How well do first-principles methods describe La2U2Se9 (Pmma)?

### Volume
| source | value | notes |
|---|---|---|
| r2SCAN+rVV10 | 24.67 Å³/atom | calculated |
| measured | 25.22 Å³/atom | 100 K, diffraction |